| Crystal | Symmetry | Method | Cell volume per atom [Å³ per atom] | expt. |
|---|---|---|---|---|
| Y2MnFeO6 | P21/c | DFT (r2SCAN) | 11.2 | - |
| cubic Fe2AlGe | Fm-3m | DFT (r2SCAN) | 11.7 | - |
| ScNi2Si3 | I4/mmm | DFT (r2SCAN) | 14.0 | - |
| rhombohedral Ti3TaC2 | R-3m | DFT (r2SCAN) | 13.4 | - |
| monoclinic AgCdGaTe3 | Cm | r2SCAN+rVV10 | 31.7 | - |
| Sr2RuH6 | Fm-3m | DFT (r2SCAN) | 12.2 | volume 12.19 Å³/atom (diffraction) |
| orthorhombic MnRhGe | Ima2 | DFT (r2SCAN) | 14.7 | volume 14.71 Å³/atom (diffraction) |
| monoclinic ScP5 | P21/m | r2SCAN+rVV10 | 18.5 | - |
| La2SnSe | I41/amd | r2SCAN+rVV10 | 31.9 | - |
| rhombohedral Sc3MgIr4 | R-3m | DFT (r2SCAN) | 16.1 | - |
| hexagonal strontium digallide | P6/mmm | DFT (r2SCAN) | 25.7 | - |
| La2NiCoO6 | P21/c | hybrid DFT (HSE06) | 11.4 | - |
| tetragonal BaAg2As2 | I4/mmm | DFT (r2SCAN) | 23.5 | volume 23.02 Å³/atom (295 K, diffraction) |
| cubic FeRh10B3 | Fm-3m | DFT (r2SCAN) | 12.6 | - |
| cubic Li3RhAl4 | Im-3m | DFT (r2SCAN) | 13.8 | - |
| rhombohedral Mn2FeTaO6 | R3 | hybrid DFT (HSE06) | 11.1 | - |
| trigonal BiIn3Te2 | P-3m1 | r2SCAN+rVV10 | 29.7 | - |
| tetragonal CaY2O2 | I4/mmm | DFT (r2SCAN) | 26.3 | - |
| Ta2Be17 | R-3m | DFT (r2SCAN) | 8.8 | - |
| tetragonal Ir2InB2 | I4/mmm | DFT (r2SCAN) | 12.6 | - |
| tetragonal Fe3Ni13 | P4/mmm | DFT (r2SCAN) | 10.8 | - |
| trigonal CoThI | P-3m1 | r2SCAN+rVV10 | 27.4 | - |
| rhombohedral Zn2ScSbO6 | R3 | DFT (r2SCAN) | 11.1 | - |
| tetragonal Ba2Ti5O9 | P4/mmm | DFT (r2SCAN) | 12.3 | - |